[r2SCAN] CrB-type niobium monoboride, (001) plane strained biaxially by -1.6%: lattice constant a = 3.246 Å, lattice constant b = 8.604 Å, lattice constant c = 3.194 Å, density = 7.724 g/cm³, mean distance to the nearest neighbour = 2.146 Å, shortest distance from B to its first shell of neighbours = 1.897 Å [expt.: NbB (Cmcm): a = 3.297, b = 8.722, c = 3.165 Å (on the paper's own axes); unstrained NbB (δ, orthorhombic, Cmcm): density 7.57 g/cm³ (theoretical density)]